First-principles data

When a Mo₂Nb(100) slab (Fmmm) (6.4 Å thick) is calculated with GGA-PBE (remark: doubtful: the cells may differ in a second way, such as a distortion that only some of them made, so their differences needn't come from the stated change), the E_vac − EF is 3.78 eV. When a NbP(110) slab (I4₁md) (5.9 Å thick) is calculated with GGA-PBE, the E_vac − EF is 3.83 eV. We ran GGA-PBEsol on the (110) surface of MnZn (Pm-3m) (4.2 Å film) and found that its E_vac − EF is 4.47 eV. When a film, in (100) orientation, of FeAs₂ (ca. 10 Å thick, outermost arsenic exchanged for antimony) is calculated with GGA-PBEsol, the E_vac − EF is 4.43 eV. We ran GGA-PBE on a Ta₃CN₂(010) slab (Amm2) (4.6 Å thick) and found that its E_vac − EF is 3.98 eV. We ran DFT-LDA on a two-dimensional crystal of TiZrHfSe₆ (Cm) (layer count 1) (remark: doubtful) and found that its E_vac − EF is 5.54 eV. When a film, in (112̄0) orientation, of Cd₂Th (ca. 8 Å thick, outermost thorium exchanged for lanthanum) is calculated with GGA-PBEsol, the E_vac − EF is 3.69 eV. When an AuHf₂(001) slab (I4/mmm) (17.3 Å thick) is calculated with PW91, the E_vac − EF is 4.08 eV. We ran WC on a Cu₂Ti(001) slab (Cmcm) (10.9 Å thick) and found that its E_vac − EF is 4.53 eV. When a L12 AlZr₃(111) slab (7.6 Å thick) is calculated with GGA-PBE, the E_vac − EF is 4.01 eV. When a two-dimensional crystal of PbSiCSn (Pmm2) (3L) is calculated with rev-vdW-DF2 (remark: doubtful), the E_vac − EF is 4.54 eV. We ran rev-vdW-DF2 on a two-dimensional crystal of PtTe (R3̄m) (layer count 1) and found that its E_vac − EF is 4.82 eV. We ran GGA-PBEsol on an ordered Hf₀.₅Zr₀.₅N(112̄0) slab (P6̄m2) (4.8 Å thick) and found that its E_vac − EF is 3.66 eV. When a NiCo₂Si₆(101̄0) slab (P3̄m1) (9.8 Å thick) is calculated with GGA-PBE, the E_vac − EF is 4.93 eV. We ran GGA-PBE on the (100) surface of CuSbS2 (Pmn21) (7.7 Å film) and found that its E_vac − EF is 4.47 eV. Experiment gives CuSbS2 (Pnma) a work function of 4.73 eV (XPS). When an Al₂GaScP₄(110) slab (P4/mmm) (10.3 Å thick) is calculated with r²SCAN, the E_vac − EF is 4.73 eV. We ran RPBE on the (100) surface of FeNiB2 (Pmn21) (7.7 Å film) (remark: doubtful) and found that its E_vac − EF is 4.81 eV. We ran DFT-LDA on a two-dimensional crystal of ordered PtSe₁.₅Te₀.₅ (P3m1) (2L) (remark: doubtful) and found that its E_vac − EF is 5.40 eV. We ran GGA-PBEsol on the (001) surface of W2Mo (I4/mmm) (4.7 Å film) and found that its E_vac − EF is 4.29 eV. When a TiAl3-type Pd₃Ta(100) slab (5.9 Å thick) is calculated with GGA-PBE, the E_vac − EF is 4.58 eV. When an ordered W₀.₅Mo₀.₅Ge₂(110) slab (Cmme) (6.1 Å thick) is calculated with GGA-PBEsol, the E_vac − EF is 4.84 eV. When a NiPdGe(100) slab (Pmn2₁) (7.8 Å thick) is calculated with GGA-PBEsol, the E_vac − EF is 4.87 eV. When a two-dimensional crystal of MoZrSe₂Te₂ (Cm) (2L) is calculated with DFT-LDA, the E_vac − EF is 5.01 eV. When the (100) surface of LaTe2 (Pma2) (11.3 Å film) is calculated with BLYP, the E_vac − EF is 4.65 eV. When a sheet of HfSn3Te8 is calculated with HSE (remark: doubtful: this k-mesh is coarse for a metal), the E_vac − EF is 5.45 eV. When a two-dimensional crystal of NiMnSe₂ (R3m) (2L) is calculated with rev-vdW-DF2 (remark: doubtful), the E_vac − EF is 4.67 eV. We ran GGA-PBE on a full-Heusler Ni₂MnGe(110) slab (8.2 Å thick) and found that its E_vac − EF is 4.53 eV. When a CaSrN(110) slab (P2/m) (6.3 Å thick) is calculated with AM05, the E_vac − EF is 0.83 eV. When a Sn₄CuPd₃(101̄0) slab (P3̄m1) (7.1 Å thick) is calculated with optB88-vdW, the E_vac − EF is 4.13 eV. When a two-dimensional crystal of Mn₂SbPSe₆ (R3) (2L) is calculated with GGA-PBEsol (remark: doubtful), the E_vac − EF is 4.62 eV. When an AlCoRu(001) slab (Cmcm) (4.2 Å thick) is calculated with GGA-PBEsol, the E_vac − EF is 4.83 eV. When a two-dimensional crystal of VSe₂ (P3̄m1) (2L) is calculated with DFT-LDA (remark: not the ground state; doubtful), the E_vac − EF is 5.31 eV. When VSe2 (P-3m1) is measured, the work function is 5 eV (film, 1 layer, 300 K, synchrotron photoemission).